monoclinic In$_3$Al$_2$P$_3$As$_2$ (space group #8), neutral In-site vacancy (site 2 of 3), 30-atom cell, from the pure elements / PET-OMat-S (machine-learned potential) / formation energy E$_f$: 2.63 eV
rhombohedral SrAg$_4$AsSb (space group #160) / r2SCAN meta-GGA / cell length a: 4.662 Å / cell parameter along the c axis: 24.89 Å
zinc-blende GaAs, Si-on-As substitution, 1 in 16 / PET-OMat-S (machine-learned potential) / substitution energy: 1.03 eV
rhombohedral Sb$_2$Se$_3$ (space group #166), I-on-Se substitution (6-fold site), 1 in 21 / PBE+D3(BJ) / cell length a: 4.064 Å / cell parameter along the c axis: 28.13 Å / ⟨d$_{NN}$⟩ (dopant site, 6-fold coordination): 3.196 Å / volume change per atom: 2.220 %
tetragonal AgInTe$_2$ (space group #122), neutral Te antisite on the In site, 32-atom cell / PBE0 (remark: doubtful) / net spin magnetization integrated over the cell: 1 μ_B / largest atomic spin magnetic moment: 0.302 μ_B
α-Ca / DFT-LDA / mean atomic volume: 37.6 Å^3/atom [observed: volume 43.34 Å³/atom (diffraction)]
hcp Ag, (11$\bar{2}$0)-oriented surface, 4.4 Å film / SCC-DFTB (tight binding) / E$_{surf}$: 1.24 J/m² [observed: Ag (Fm-3m): mean surface energy 1.14 J/m² (crystal-vapor)]
orthorhombic InGaAlAs$_3$ (space group #25), Ge-on-Al substitution, 1 in 4 / DFT-LDA (remark: doubtful) / substitution energy: 1.50 eV
D019 Ti$_3$Ga / DFT-LDA (remark: doubtful: it includes the strain energy of another functional's geometry) / ΔE$_f$: -0.35 eV atom⁻¹
Ta2Nb4C3 (space group P-3m1), Mn substituting for Ta, 12.5% Mn / DFT (PBE) / cell length a: 3.121 Å / cell parameter along the c axis: 14.88 Å / ⟨d$_{NN}$⟩ (dopant site, 3-fold coordination): 2.089 Å / volume change per atom: -1.038 %
1T-VTe2 (space group P-3m1) / PBE+D3(BJ) / DOS within ~0.2 eV of E$_F$: 0.667 states/eV per atom / mean magnitude of the group velocity on the Fermi surface: 3.223 10⁵ m/s / spin polarization near the Fermi level: 3.27 % / largest atomic spin magnetic moment: 0.732 μ_B
tetragonal PtCuAl$_4$ (space group #97) / DFT (PBE) / cell length a: 6.135 Å / cell parameter along the c axis: 4.994 Å
orthorhombic Zr$_2$HfSiO$_8$ (space group #65) / DFT (PBE) / cell length a: 6.687 Å / cell parameter along the b axis: 6.689 Å / cell parameter along the c axis: 6.259 Å
MnP-type NiGe, (100)-oriented surface, 7.9 Å film / DFT (PBE) / E$_{vac}$ − E$_F$: 4.67 eV
triclinic Ga$_6$As$_3$PSb$_2$ (space group #1) / DFT (PBEsol) / ΔE$_f$: -0.24 eV atom⁻¹
normal spinel MgGa$_2$O$_4$, neutral O self-interstitial, 28-atom cell / DFT (PBEsol) / maximum host-atom displacement Δr$_{max}$: 0.678 Å
rhombohedral Pb$_4$SnSeTe$_4$ (space group #160) / PET-OMAD-S (machine-learned potential) / B$_0$: 42 GPa
CdZn2Te3 (space group I-4m2), (100) surface, 11.0 Å film / DFT (PBEsol) / E$_{surf}$: 0.30 J/m²
monoclinic Pt$_3$Ag$_2$ (space group #12), (001)-oriented surface, 13.5 Å film / r2SCAN meta-GGA / E$_{vac}$ − E$_F$: 4.37 eV
tetragonal Si$_2$GeC (space group #115) / r2SCAN meta-GGA / DOS within ~0.4 eV of E$_F$: 0.147 states/eV per atom
cubic Ge$_7$C (space group #215), Si-on-C substitution, 1 in 4 / DFT (PBE) / DOS within ~0.4 eV of E$_F$: 0.082 states/eV per atom
trigonal CdZnSSe (space group #156), (11$\bar{2}$0)-oriented surface, 8.2 Å film / MACE-MPA-0 (machine-learned potential) / E$_{surf}$: 0.17 J/m²
orthorhombic HfIrSi$_2$ (space group #31), (100)-oriented surface, 12.1 Å film / DFT (PBE) / E$_{surf}$: 1.42 J/m²
rhombohedral Sc$_2$GaAlO$_6$ (space group #146), neutral O-site vacancy (site 2 of 2), 40-atom cell, from the pure elements / vdW-DF-C09 (remark: doubtful: it includes the strain energy of another functional's geometry) / formation energy E$_f$: 5.83 eV